Simulation summary

1. AuGaSe$_{2}$O$_{8}$ [C2/m, monoclinic]: DFT (PBEsol) (remark: doubtful: two programs disagree under PBEsol) theoretical band gap 1.13 eV
2. L10 MnAl, -2.4% isotropic strain within the (110) plane: HSE03 theoretical band gap 0.00 eV
3. Sn2GeSi5 [Pmm2]: hybrid DFT (HSE06) theoretical band gap 0.59 eV
4. HfWAu$_{8}$ [Cmmm, orthorhombic]: HSE03 theoretical band gap 0.00 eV
5. YRu$_{2}$P$_{2}$ [I4/mmm, tetragonal], [100], [001] shear strain component = +1.12%: r2SCAN-L theoretical band gap 0.00 eV
6. CdSnZn$_{2}$Te$_{4}$ [I$\bar{4}$, tetragonal], under uniaxial strain of -1.5% in the [001] direction: evGW@r2SCAN theoretical band gap 1.15 eV
7. Cd3SSeTe [P3m1]: hybrid DFT (HSE06) theoretical band gap 0.00 eV
8. Sr$_{2}$Ca$_{2}$Cd$_{2}$As$_{2}$SbP [Cm, monoclinic]: HISS+SOC theoretical band gap 1.43 eV
9. BaB$_{2}$SnO$_{6}$ [R$\bar{3}$, rhombohedral]: hybrid DFT (HSE06) theoretical band gap 5.73 eV
10. BaLaAu2Sn2 [P-3m1]: mTASK theoretical band gap 0.00 eV
11. SnSTe [P6$_{3}$mc, hexagonal], +2% [1$\bar{1}$00] uniaxial strain, lateral dimensions fixed: HSE03+SOC theoretical band gap 0.00 eV
12. K$_{3}$RbBeP$_{2}$ [R3m, rhombohedral]: hybrid DFT (HSE06) theoretical band gap 1.75 eV
13. sphalerite ZnSe: SCAN0 theoretical band gap 3.31 eV [expt.: band gap 2.8 eV (cubic)]
14. WPt$_{3}$ [I4/mmm, tetragonal], under 5 GPa: DFT (r2SCAN) theoretical band gap 0.00 eV
15. BaSr$_{3}$Mg$_{2}$As$_{4}$ [Cm, monoclinic]: DFT (r2SCAN) theoretical band gap 1.49 eV
16. Ga$_{5}$Sn [Cmmm, orthorhombic]: hybrid DFT (HSE06) (remark: doubtful: it relaxed to a cell whose proportions differ from the given one's by over 8%) theoretical band gap 0.00 eV
17. PdGe [P2$_{1}$3, cubic], under 10 GPa: hybrid DFT (HSE06) theoretical band gap 0.00 eV
18. Pb$_{2}$CdSnSe$_{4}$ [R3m, rhombohedral], under uniaxial strain of -1.6% in the [0001] direction: DD-PBE0 theoretical band gap 0.42 eV
19. MnTiF$_{6}$ [Fm$\bar{3}$m, cubic], under uniaxial strain of -2% in the [111] direction: hybrid DFT (HSE06) theoretical band gap 3.95 eV
20. ε-Cu$_{3}$Sn [Pmmn, orthorhombic], -3.6% isotropic strain within the (010) plane: hybrid DFT (HSE06) theoretical band gap 0.00 eV [expt.: unstrained Cu3Sn (Cmcm): band gap 0 eV (metallic, no gap)]
21. Sr2H2BrI [P4mm]: DFT-LDA theoretical band gap 3.01 eV
22. RbTlCuAuI$_{4}$ [C2, monoclinic], +1% [100] uniaxial strain, lateral dimensions fixed: WC theoretical band gap 2.49 eV
23. Cs2HfF6 [Fm-3m]: rSCAN theoretical band gap 8.08 eV
24. Ba₂AgCuTe₂F₂ [P4̄m2, #115], at p = 3 GPa: M06-2X theoretical band gap 5.10 eV
25. LuO$_{2}$ [P$\bar{1}$, triclinic], in the LaO$_{2}$ lattice: DFT (r2SCAN) theoretical band gap 0.00 eV
26. ZrNbCu2Si4 [P4mm]: hybrid DFT (HSE06) theoretical band gap 0.00 eV
27. Hf$_{3}$TiO$_{8}$ [I$\bar{4}$2m, tetragonal]: optB88-vdW theoretical band gap 3.51 eV
28. Ga$_{2}$AlB$_{2}$Sb$_{5}$ [R3m, rhombohedral]: LAK theoretical band gap 0.00 eV
29. Mg2Ga2S3Te2 [P-3m1]: DD-r2SCANH theoretical band gap 2.36 eV
30. In4HfO8 [C2/m]: hybrid DFT (HSE06) theoretical band gap 3.25 eV
31. CuAgCd$_{2}$Ga$_{2}$Se$_{6}$ [P1, triclinic]: DFT (r2SCAN) (remark: doubtful: the gap is so narrow that the bands may be crossed or inverted) theoretical band gap 0.10 eV
32. SbN$_{9}$ [R$\bar{3}$, rhombohedral], under 2 GPa: DFT-LDA theoretical band gap 2.50 eV